Computed values

Compound & Symmetry & Case & Method & Result & experiment \\
\hline
K2Au3 & No. 71 & - & DFT-LDA & cell volume per atom 25.2 Å³ per atom & volume = 27.04 Å³/atom (diffraction) \\
TmAu2In & No. 225 & cell parameters taken from TmCu2In & DFT (PBEsol) & avg. NN distance r_NN 2.826 angstrom; ⟨d_NN⟩ (Au site, 8-fold coordination) 2.826 angstrom & - \\